First-principles data

BiSeI (P3m1) by HSE06+D3 → volume 32 Å³ per atom [experimental value: BiSeI (Pnma): volume 32.34 Å³/atom (293 K, diffraction)]